First-principles data

Task: estimate the GGA-PBEsol result for vanadium incorporated on the tantalum sublattice in cubic double perovskite barium holmium tantalate (1 in 4) (remark: doubtful: the run may have ended in a false, metastable or unconverged electronic or spin state).
Answer: calculated largest spacing between adjacent energy levels near the Fermi level 0.424 eV and calculated E_gap (HOMO-LUMO) 0.000 eV

Q: What does PET-OMat-S (machine-learned potential) give for the H(i) (q = 0) defect in tetragonal MgPd2Ga [P4/mmm] (32-atom cell, from the pure elements) (remark: doubtful: it relaxed to a cell whose proportions differ from the given one's by over 8%)?
A: The energy of formation is 0.65 eV.

Q: What does MS-PBEl give for Ag substituting for Ga in rhombohedral LaGaO3 [R-3c] (1 in 8) (remark: doubtful: it includes the strain energy of another functional's geometry)?
A: The energy of substitution is 5.71 eV.

Q: What does r²SCAN+rVV10 give for hexagonal dinickel silicide [P-62m]?
A: The volume is 10.6 Å3/atom.
In the lab, Ni2Si (P63/mmc) shows a volume of 10.22 Å³/atom (diffraction).

Q: What does PET-OMat-S (machine-learned potential) give for the (100) facet of tetragonal USiSe [I4/mmm] (7.7 Å film)?
A: The surface energy is 1.13 J m⁻².

Task: estimate the PET-OMAD-S (machine-learned potential) result for tetragonal Zr6Ru2LiZn3 [I4mm].
Answer: volume 17.5 Å3/atom

Task: estimate the TM result for Ni3W [Pm-3m].
Answer: DOS within ~0.4 eV of E_F 1.320 states/eV per atom, spin polarization near E_F 31.74 % and highest spin moment of any atom 0.673 Bohr magnetons

Task: estimate the r²SCAN+rVV10 result for the (100) facet of orthorhombic Co2Cu5 [Immm] (6.1 Å film).
Answer: workfunction 4.43 eV

Q: What does GGA-PBEsol give for the N(i) (q = 0) defect in tetragonal W8Mo [I4/mmm] (27-atom cell, W-rich) (remark: doubtful)?
A: The energy of formation is 1.06 eV.

Q: What does optPBE-vdW give for trigonal AuCu5Sn4Bi2 [P3m1]?
A: The DOS within ~0.4 eV of E_F is 0.415 states/eV per atom.

Task: estimate the r²SCAN result for the (110) surface of MoPd8 [I4/mmm] (5.8 Å film).
Answer: average nearest-neighbour interatomic distance 2.680 Å, z_max − z_min of the slab's atomic positions 3.803 Å and shortest nearest-neighbor distance 2.673 Å

Q: What does r²SCAN give for the (010) facet of orthorhombic Au3Ag4 [Immm] (10.2 Å film)?
A: The average nearest-neighbour interatomic distance is 2.873 Å, the z_max − z_min of the slab's atomic positions is 8.182 Å and the shortest nearest-neighbor distance is 2.860 Å.

Task: estimate the rev-vdW-DF2 result for orthorhombic Ag3Cl5F [Imm2].
Answer: volume 23.5 Å3/atom

Task: estimate the r²SCAN result for the Cd(Zn) defect (6-fold site) in orthorhombic NiZn2O4 [Imma] (1 in 8) (remark: doubtful).
Answer: M_tot per cell 0.628 Bohr magnetons

Task: estimate the GGA-PBEsol result for the Ta(Nb) defect (5-fold site) in orthorhombic Hf2Nb2CN2 [Imm2] (25% Ta).
Answer: DOS within ~0.4 eV of E_F 0.407 states/eV per atom

Q: What does GGA-PBEsol give for the In(Al) defect in normal spinel magnesium aluminium oxide (1 in 16)?
A: The energy of substitution is 4.49 eV.

Task: estimate the MS0 result for the V(Bi) (q = 0) defect in tetragonal Ca2GaBi4 [I4/mmm] (28-atom cell, from the pure elements) (remark: doubtful: it includes the strain energy of another functional's geometry).
Answer: energy of formation 0.88 eV

Q: What does optB86b-vdW give for Ca2PdZn3Al4 [P-4m2]?
A: The DOS within ~0.4 eV of E_F is 0.454 states/eV per atom.

Task: estimate the r²SCAN result for orthorhombic AlIn3PAsSb2 [Amm2].
Answer: formation energy from the elements -0.29 eV atom⁻¹

Task: estimate the PET-OMat-S (machine-learned potential) result for orthorhombic Zr6Al2InN3 [Cmcm].
Answer: transverse sound velocity v_t of the polycrystalline aggregate 3.499 km/s and Debye temperature derived from elastic moduli 450.5 K

Q: What does r²SCAN+rVV10 give for the O(F) defect (3-fold site) in monoclinic Na2CrF4 [P2_1/c] (1 in 16)?
A: The calculated largest spacing between adjacent energy levels near the Fermi level is 1.358 eV and the calculated E_gap (HOMO-LUMO) is 1.358 eV.

Q: What does rVV10 give for a two-dimensional crystal of monoclinic NbSn2PtS8 [P2/m] (1 layer) (remark: doubtful)?
A: The DOS within ~0.2 eV of E_F is 0.333 states/eV per atom.

Task: estimate the r²SCAN result for a neutral Ni vacancy (site 1 of 5) in FePt3Ni8 [P2/m] (24-atom cell).
Answer: average displacement of first-nearest-neighbor atoms away from the defect site -0.015 Å and maximum host-atom displacement 0.060 Å

Q: What does HSEsol give for the (11-20) facet of trigonal potassium chromium disulfide [P-3m1] (7.2 Å film)?
A: The E_vac − E_VBM is 4.31 eV.